Simulation summary

- wurtzite AlN, shear strain of +1.12% between the [11-20] and [1-100] directions: WC calculated smallest direct gap 4.183 eV [lab value: unstrained AlN (2H, P63mc): band gap 6.2 eV (direct)]
- trigonal Nb6Ti7Li2O30 [P3, no. 143]: SCAN+rVV10 calculated smallest direct gap 2.904 eV
- monoclinic ordered Zn0.5Cd0.5Se2 [P21/c, no. 14], shear strain of +4.5% between the [001] and [010] directions: mBJ calculated smallest direct gap 1.825 eV
- Lu2TaNbO8 [P-1]: HSE calculated smallest direct gap 5.360 eV
- monoclinic SrGe2I6 [C2/m, no. 12], biaxially strained by +1% in the (001) plane: HSE calculated smallest direct gap 3.081 eV
- tetragonal ordered SrTe0.25Se0.75 [P4/mmm, no. 123]: GGA-PBEsol calculated smallest direct gap 1.748 eV
- orthorhombic Bi2O2S [Pnnm, no. 58], biaxially strained by +1.5% in the (100) plane: r²SCAN calculated smallest direct gap 1.540 eV
- trigonal AlCuSc2O5 [P3m1, no. 156], keeping the Sc2CuGaO5 lattice: GW (G₀W₀@r²SCAN) calculated smallest direct gap 1.194 eV
- monoclinic GaIn5P4Sb2 [Cm, no. 8], biaxially strained by -1.6% in the (001) plane: HSE calculated smallest direct gap 0.469 eV
- La3CuHfSe7 [P63]: HSE calculated smallest direct gap 2.779 eV
- orthorhombic Sn2Al2AgLiSe8 [Imm2, no. 44], +1.5% [001] uniaxial strain: GW (G₀W₀@PBEsol) calculated smallest direct gap 0.637 eV, median energy of the optical transitions 4.980 eV
- rhombohedral AlGaIn5P7 [R3m, no. 160]: vdW-DF-C09 calculated smallest direct gap 0.675 eV
- monoclinic WSrBa2Se6 [C2/m, no. 12]: HSE calculated smallest direct gap 0.621 eV
- MgPbZn2Se4 [I-42m], on the lattice of MgCdZn2Se4: BEEF-vdW calculated smallest direct gap 1.914 eV
- monoclinic HgAgLiSiSe4 [Pc, no. 7]: HSE calculated smallest direct gap 1.789 eV
- cubic GaYO3 [Pm-3m, no. 221], keeping the LaGaO3 lattice: HSE calculated smallest direct gap 4.871 eV
- MgCdCl2 [C2/m]: HISS calculated smallest direct gap 1.275 eV, hole mass (harmonic mean over directions) 0.269 m_e
- monoclinic MgPbAsO4F [C2/c, no. 15]: mTASK calculated smallest direct gap 5.497 eV
- PbFI, two-dimensional structure: GW (G₀W₀@r²SCAN) calculated smallest direct gap 4.452 eV
- rhombohedral Al2MgO4 [R3m, no. 160]: mBEEF calculated smallest direct gap 5.886 eV
- monoclinic SiO2 [Cc, no. 9], shear strain of +4.5% between the [010] and [001] directions: DD-RSH-CAM calculated smallest direct gap 10.87 eV [lab value: unstrained SiO2 (P42/mnm): optical gap 8.75 eV (single crystal, 290 K, optical absorption threshold)]
- α-cristobalite GeO2, uniaxially strained by -2.4% along [110], zero transverse strain: DFT-LDA calculated smallest direct gap 3.631 eV [lab value: unstrained GeO2 (rutile, P42/mnm): band gap 4.6 eV]
- n = 2 Ruddlesden–Popper Ti2Sr3O7, +1.5% biaxial (100) strain at constant perpendicular cell length: GGA-PBEsol calculated smallest direct gap 2.147 eV
- tetragonal Ca3PBrCl2 [P4/mmm, no. 123]: HSE calculated smallest direct gap 2.664 eV, shear modulus (Hill average) 27.54 GPa, Young's modulus (Hill average) 67.45 GPa, elastic constant C11 91.96 GPa, elastic constant C12 13.12 GPa, elastic constant C13 14.75 GPa